{"compound": "L21 YPd₂In", "method": "r2SCAN", "plasma frequency [eV]": 5.9, "vF,rms [×10⁶ m/s]": 0.73, "N(EF) for both spins [per eV per atom]": 0.48, "electron–phonon mass-enhancement parameter λ": 0.62, "transport EPC parameter": 0.69, "energy below which phonons contribute 50% of the transport coupling constant λtr [meV]": 6.3}
{"compound": "ScMo", "space_group": "P4/nmm, no. 129", "method": "r2SCAN", "plasma frequency [eV]": 3.9, "vF,rms [×10⁶ m/s]": 0.41, "N(EF) for both spins [per eV per atom]": 0.65, "electron–phonon mass-enhancement parameter λ": 0.26, "transport EPC parameter": 0.25, "energy below which phonons contribute 50% of the transport coupling constant λtr [meV]": 22}
{"compound": "Ca₂PdPt₂", "space_group": "Immm, no. 71", "method": "r2SCAN", "plasma frequency [eV]": 3.6, "vF,rms [×10⁶ m/s]": 0.53, "Allen–Dynes logarithmically averaged phonon energy [meV]": 11, "λ-weighted rms phonon frequency √⟨ω²⟩ [meV]": 14, "Eliashberg function moment 2∫ω α²F(ω) dω [meV²]": 47, "phonon energy at which the cumulative electron-phonon coupling λ(ω) reaches half its total [meV]": 10}
{"compound": "SrPd₂As₂", "space_group": "I4/mmm, no. 139", "method": "r2SCAN", "plasma frequency [eV]": 4.8, "vF,rms [×10⁶ m/s]": 0.70, "N(EF) for both spins [per eV per atom]": 0.36, "electron–phonon mass-enhancement parameter λ": 0.63, "transport EPC parameter": 0.62, "energy below which phonons contribute 50% of the transport coupling constant λtr [meV]": 7.0, "experimental value": "electron–phonon coupling constant 0.443 (by McMillan's formula, inverted McMillan formula from Tc and the Debye temperature)"}
{"compound": "Pd3Te2", "space_group": "R32", "method": "PBEsol with spin–orbit coupling", "plasma frequency [eV]": 3.7, "vF,rms [×10⁶ m/s]": 0.58, "N(EF) for both spins [per eV per atom]": 0.32, "electron–phonon mass-enhancement parameter λ": 0.18, "transport EPC parameter": 0.19, "energy below which phonons contribute 50% of the transport coupling constant λtr [meV]": 14}
{"compound": "WAl₁₂", "space_group": "Im-3, no. 204", "method": "r2SCAN", "plasma frequency [eV]": 3.7, "vF,rms [×10⁶ m/s]": 0.59, "Allen–Dynes logarithmically averaged phonon energy [meV]": 25, "λ-weighted rms phonon frequency √⟨ω²⟩ [meV]": 30, "Eliashberg function moment 2∫ω α²F(ω) dω [meV²]": 260, "phonon energy at which the cumulative electron-phonon coupling λ(ω) reaches half its total [meV]": 28}
{"compound": "LaPdSn", "space_group": "P-62m, no. 189", "method": "PBEsol with spin–orbit coupling", "plasma frequency [eV]": 2.1, "vF,rms [×10⁶ m/s]": 0.38, "N(EF) for both spins [per eV per atom]": 0.26, "electron–phonon mass-enhancement parameter λ": 0.16, "transport EPC parameter": 0.17, "energy below which phonons contribute 50% of the transport coupling constant λtr [meV]": 11}
{"compound": "Ta4GaC3", "space_group": "P63/mmc", "method": "r2SCAN", "plasma frequency [eV]": 4.0, "vF,rms [×10⁶ m/s]": 0.52, "N(EF) for both spins [per eV per atom]": 0.28, "electron–phonon mass-enhancement parameter λ": 0.48, "transport EPC parameter": 0.50, "energy below which phonons contribute 50% of the transport coupling constant λtr [meV]": 18}